Computed values

Crystal, Symmetry, System, Functional, Bulk resistivity at room temperature [uOhm cm], experiment
L10 titanium aluminide, -, P = 2 GPa, DFT-PBEsol, 19.0, TiAl (phase not stated) at ambient pressure: resistivity = 48.5 μΩ cm (fused sample)
NiAs-type AuSn, -, -, DFT-PBEsol, 11.0, resistivity = 11.1 μΩ cm (298 K)
hcp titanium, -, under biaxial strain of -3.6% in the (0001) plane, DFT-r2SCAN, 44.9, "unstrained Ti (α, hcp, P63/mmc): resistivity = 42 μΩ cm (293 K)"
C54-titanium disilicide, -, -1.5% axial strain in the [010] direction, DFT-PBEsol, 10.4, TiSi2 (Fddd): resistivity = 17 μΩ cm (silicide on bulk Si)
Co2P, Fm-3m, -, DFT-PBEsol, 4.8, -
HfNbSi2, P4/mmm, -, DFT-PBEsol, 56.1, -
CsCl-type RuGa, -, -, DFT-PBEsol, 11.2, -
platinum, Fm-3m, -2.4% axial strain in the [110] direction, DFT-r2SCAN, 9.9, "unstrained Pt (fcc, Fm-3m): resistivity = 11 μΩ cm"
WMo2Pt, P4/mmm, -, DFT-PBEsol, 12.8, -
hcp Zn, P63/mmc, "+2.4% biaxial strain in the (0001) plane, other dimensions held", DFT-PBEsol, 7.7, "unstrained Zn (P63/mmc): resistivity = 5.92 μΩ cm (298 K, conductivity)"
Al, Fm-3m, "+1.5% biaxial strain in the (001) plane, other dimensions held", DFT-PBEsol, 2.6, "unstrained Al (Fm-3m): resistivity = 2.655 μΩ cm (293 K, 99.996% purity)"
lutetium dihydride, Fm-3m, in the LaH2 lattice, DFT-PBEsol, 52.5, "unstrained LuH2 (cubic fluorite, Fm-3m): resistivity = 9.3 μΩ cm (295 K, four-probe resistivity)"
K, Im-3m, at 3 GPa, DFT-r2SCAN, 3.0, "K (bcc, Im-3m) at ambient pressure: resistivity = 7 μΩ cm"
tantalum, Im-3m, under biaxial strain of +3% in the (001) plane, DFT-PBEsol, 15.3, "unstrained Ta (bcc, Im-3m): resistivity = 12.45 μΩ cm (298 K)"
AlB2-type yttrium diboride, -, -, DFT-PBEsol, 12.9, resistivity = 39 μΩ cm (298 K)
Li3Ga2, R-3m, strained +1.8% in shear between [0001] and [11-20], DFT-PBEsol, 11.6, -